DFT results

With r²SCAN, we obtain for the dilute limit of Cu doping in Co3ScC [Pm-3m] a Cu solution enthalpy of 0.65 eV, a heat of solution of copper at its solubility limit of 0.75 eV, a ΔV per Cu atom of 3.9 Å^3 and an excess of the dissolution enthalpy at saturation over its element-referenced value of 0.09 eV. With r²SCAN, we obtain for the Li12Nb4O17(010) surface [Cm] a surface formation energy of 0.82 J/m^2. With r²SCAN+U, we obtain for Mn3In3TiSbO12 [R3] an energy by which FM order is favored over the best competing order of -14 meV per magnetic atom. With HSE06 with spin-orbit coupling where it matters, over all directions, we obtain for CdMgCa3O5 [Cm] an average electron effective mass of 0.40 m0. Experiment gives PbBrF (P4/nmm) a volume of 22.10 Å³/atom (diffraction). Calculations on lead fluorobromide [P4/nmm] with r²SCAN+rVV10 yield an atomic volume of 21.9 Å^3/atom. With r²SCAN+rVV10, we obtain for GaAl3Ge4As4O24 [Cmm2] an average electron effective mass of 0.35 m0. Calculations on MgBi2O4 [P42/mbc] with r²SCAN yield a magnetic moment of 0.00 Bohr magnetons per atom. With r²SCAN, we obtain for Ga8AgLi7Te16 [P-4] a shear modulus G of 15 GPa and a modulus of elasticity of 39 GPa. Calculations on ZnCuRbTe2 [Cm] (non-spin-polarized) with r²SCAN yield a density of 5.47 g/cc and an E_coh of 2.78 eV atom⁻¹. Calculations on AlAgLi2As2 [I-42d] with r²SCAN+rVV10 yield a magnetic moment of 0.00 Bohr magnetons per atom. With r²SCAN, we obtain for PbIr8W [I4/mmm] a shear modulus G of 70 GPa and a modulus of elasticity of 181 GPa. Calculations on Sn8PtSr7O24 [P1] with r²SCANh yield an atomic volume of 13.1 Å^3/atom. In the lab, SnZr3 (Pm-3n) shows a volume of 22.31 Å³/atom (diffraction). With r²SCAN, we obtain for SnZr3 [Cmcm] an atomic volume of 23.2 Å^3/atom. Calculations on the (011) surface of ZrRuIrGa [Pmmm] with r²SCAN yield a surface formation energy of 2.19 J/m^2. Calculations on La2KSbTe2 [P-3m1] with HSE06 yield a theoretical E_gap of 1.03 eV. With r²SCAN+rVV10, we obtain for Bi3Au2La5Sb2 [P-3m1] a shear modulus G of 34 GPa and a modulus of elasticity of 86 GPa.